Simulation summary

HSE06 run on HfRuP (space group #189) finished: volume = 14.8 A^3/atom
EAM (force field) run on W5Mo4 (space group #139), at 5 GPa finished: volume = 15.6 A^3/atom
HSE06+D3(BJ) run on tetradymite-type Bi2Te2Se (space group #166), -3% uniaxial strain along [1-100] finished: volume = 30.2 A^3/atom
PBEsol run on CsGdO2 (space group #194) finished: volume = 18.5 A^3/atom
r2SCAN run on LiHg2GaTe4 (space group #121) finished: volume = 32.7 A^3/atom
MS0 run on HfSnSe2Te2 (space group #12) finished: volume = 28.7 A^3/atom
PBEsol run on YSc3In4 (space group #139) finished: volume = 22.6 A^3/atom
TM run on PoAl2S4 (space group #87) finished: volume = 22.8 A^3/atom
EAM (force field) run on TiAlCu2 (space group #129) (remark: doubtful: it relaxed to a cell whose proportions differ from the given one's by over 8%) finished: volume = 14.6 A^3/atom; vs observed: TiAlCu2 (Fm-3m): volume = 13.66 Å³/atom (diffraction)
MACE-MPA-0 (machine-learned potential) run on columbite magnesium niobate finished: volume = 12.0 A^3/atom; vs observed: volume = 11.31 Å³/atom (diffraction)
MACE-MPA-0 (machine-learned potential) run on ScHf2N2 (space group #71) finished: volume = 13.9 A^3/atom
SevenNet-l3i5 (machine-learned potential) run on YGa (space group #63) finished: volume = 24.2 A^3/atom; vs observed: volume = 23.79 Å³/atom (diffraction)
r2SCAN run on Au3O (space group #162) finished: volume = 15.7 A^3/atom
SevenNet-0 (machine-learned potential) run on BaSnF6 (barium hexafluorostannate) (space group #166), -2% uniaxial strain along [11-20] finished: volume = 15.8 A^3/atom
LDA run on ScAgSe2 (space group #156) finished: volume = 22.1 A^3/atom
HSE03 run on V2W2CN3 (space group #25) finished: volume = 9.3 A^3/atom
HISS run on A15 V3Ge (space group Pm-3n), -2.4% uniaxial strain along [110] finished: volume = 12.9 A^3/atom; vs observed: unstrained V3Ge (Pm-3n): volume = 13.61 Å³/atom (diffraction)
SevenNet-0 (machine-learned potential) run on NbCo2Cu (space group #225) finished: volume = 12.6 A^3/atom
rVV10 run on ZnC2N2S2 (space group #12) finished: volume = 17.3 A^3/atom
LAK run on Cs2SnCl4Br2 (space group #139) finished: volume = 32.7 A^3/atom
r2SCAN run on AuAg (space group #187) finished: volume = 21.4 A^3/atom
r²SCAN+SOC run on TaAuZn4 (space group #191) finished: volume = 15.1 A^3/atom
rVV10 run on HfMoS3Te (space group #156) finished: volume = 22.6 A^3/atom
CHGNet 0.3.0 (machine-learned potential) run on SrCu2O2 (space group #141) finished: volume = 15.0 A^3/atom